DFT results

1. tetragonal Cu2NbYSi4 (P4mm, tetragonal): PBEsol density of states within about 0.2 eV of the Fermi level 0.299 states/eV per atom
2. cubic SnZrSrBaO6 (F-43m, cubic), biaxially strained by -0.8% in the (001) plane: MACE-MPA-0 (machine-learned potential) volume 14 Å³/atom
3. hexagonal ReTaS2Se2 (P-6m2, hexagonal): LDA density of states within about 0.2 eV of the Fermi level 0.764 states/eV per atom
4. α-SnS, (100) in-plane biaxial strain of +2.4%, no out-of-plane cell relaxation: rev-vdW-DF2 theoretical band gap 1.2 eV; vs experiment: unstrained SnS (orthorhombic (GeS-type, Pnma)): band gap = 1.09 eV (single crystal, 300 K, optical absorption)
5. orthorhombic Ga2Co3Mn3N2 (Pmmm, orthorhombic), biaxially strained by -2% in the (100) plane: PET-OMat-S (machine-learned potential) volume 10 Å³/atom
6. hexagonal SiO2 (P6_222, hexagonal), under uniaxial strain of -0.5% in the [0001] direction: PET-OMat-S (machine-learned potential) volume 14 Å³/atom; vs experiment: unstrained SiO2 (P6222): volume = 13.23 Å³/atom (diffraction)
7. rock-salt SnTe (Fm-3m), +2% biaxial strain in the (001) plane, other dimensions held: PBEsol lowest optical phonon at the zone centre (negative if imaginary) -31.87 cm⁻¹
8. monoclinic MoW3Se7Te (Cm, monoclinic), +1.12% shear deformation between [001] and [010]: PBE (remark: doubtful: the k-points may have missed a band edge, or a crossing of bands) mean electron effective mass 0.61 m_e